Calculated properties

FePd6Zn5 [C2/m] was studied in PBEsol+SOC, where its mean density of states in a window of roughly ±0.4 eV centred on E_F equals 0.439 states/eV per atom, its largest atomic spin magnetic moment equals 3.091 Bohr magnetons and its largest magnitude of the atomic orbital moment μ_L equals 0.065 Bohr magnetons. Within DFT-PBEsol, HgAl₄Sb₄Te [Cm] is found to have a conduction-band effective mass of 0.07 mₑ. Within DFT-PBEsol, a (101)-oriented surface of Zr₂BiO₂ [I4/mmm] (10.6 Å film) is found to have a mean density of states in a window of roughly ±0.2 eV centred on E_F of 0.382 states/eV per atom. Within DFT-r2SCAN, a (110)-oriented surface of LaRhP [I4₁md] (7.2 Å film) is found to have a surface formation energy of 1.2 J m⁻². A neutral P vacancy (V_P) in BaAg₆P₂ [P4/mmm] (36-atom cell, from the pure elements) was studied in vdW-DF2 (remark: doubtful: it includes the strain energy of another functional's geometry), where its defect formation energy equals -0.3 eV. Within DFT-r2SCAN, a (110)-oriented surface of HfTaMn₂ [P4/mmm] (4.3 Å film) (remark: doubtful) is found to have a vacuum work function of 4.3 eV. Within r2SCAN+D3(BJ), LiInSi₂O₆ pyroxene is found to have an atomic volume of 11 A^3/atom. When LiInSi2O6 (C2/c) is measured, the volume is 11.19 Å³/atom (diffraction). Within DFT (LDA), the (101) surface of Ti5In4Al [P4/mmm] (8.7 Å film) (remark: doubtful: it includes the strain energy of another functional's geometry) is found to have a surface formation energy of 1.8 J m⁻².